DFT results

When ZB InAs is calculated with MACE-MPA-0 (a learned potential that was trained on PBE), at its own relaxed structure and not DFT's, the formation energy per atom is -0.25 eV/atom. As measured, InAs (F-43m) has a formation enthalpy of -58.6 kJ/mol (298 K).
We ran r2SCAN+D3 on sursassite (Mn₂Al₃Si₃O₁₄H₃) (remark: D3 may have made this false) and found that its C33 is 291 GPa, its C44 is 69.0 GPa and its C66 is 94.3 GPa.
We ran RPBE on rutile SnO₂ (space group P4₂/mnm) and found that its speed of sound for longitudinal waves is 6.41 km s⁻¹, its S-wave velocity VS is 3.55 km s⁻¹ and its Debye temperature is 490 K. Measurements on it find a longitudinal speed of sound of 6.91 km/s (rutile, polycrystal), a transverse speed of sound of 3.809 km/s (single crystal, Voigt-Reuss-Hill average of ultrasonic elastic constants) and a Debye temperature of 563 K (rutile).
We ran r²SCAN on CrCl₂ (space group Pnnm) and found that its cohesive energy per atom is 3.43 eV/atom. When it is measured, the cohesive energy is 3.58 eV per atom (heats of formation).
When rhombohedral AlNdO₃ is calculated with B3LYP (remark: 4f levels left out), the computed band gap is 6.24 eV.
When SnNb₂C MAX phase is calculated with LAK, the bulk modulus B0 is 156 GPa. In experiments on it, the bulk modulus is 180 GPa (MAX phase).
We ran G₀W₀@HSE06 on A-type Pr₂O₃ (geometry: r2SCAN) (remark: 4f levels left out) and found that its computed min. direct gap is 6.48 eV.
We ran HSEsol on SnZrS₃ (space group Pnma) and found that its formation energy per atom is -1.25 eV/atom.
We ran PBE+U on zinc-blende MnS and found that its formation energy per atom is -1.02 eV/atom. In experiments on it, the formation enthalpy is -47.6 kcal/mol (β, sphalerite, 298 K).
When double perovskite WMgBa₂O₆ (space group Fm3̄m) is calculated with r2SCAN, harmonic, the frequency of the highest optical mode at Γ with LO–TO splitting is 811 1/cm.
We ran PBE+D3 on In₄Ba₅Te₄S₇ (space group Imm2) and found that its volume is 31.2 Å³/atom. In the lab, it shows a volume of 31.43 Å³/atom (293 K, diffraction).
We ran PBE0 on Ag2PdO2 (space group Immm) (on the r2SCAN structure) and found that its computed band gap is 1.82 eV.
We ran r2SCAN+rVV10 on In₃Ru (space group P4₂/mnm) and found that its computed min. direct gap is 0.76 eV.
We ran PBEsol on K2SO4 (space group Pnma) and found that its frequency of the highest optical mode at Γ with LO–TO splitting is 1166 1/cm.
We ran r2SCAN+rVV10 on Pt₃Li₂B (space group P4₃32) and found that its formation energy per atom is -0.56 eV/atom.
We ran PBE on CuBiOSe (space group P4/nmm) and found that its speed of sound for longitudinal waves is 3.65 km s⁻¹, its S-wave velocity VS is 1.85 km s⁻¹ and its Debye temperature is 235 K. In the lab, CuBiOSe (P4/nmm) shows a longitudinal speed of sound of 3290 m/s (298 K), a transverse speed of sound of 1900 m/s and a Debye temperature of 243 K (polycrystal, from elastic constants, from ultrasonic speeds of sound).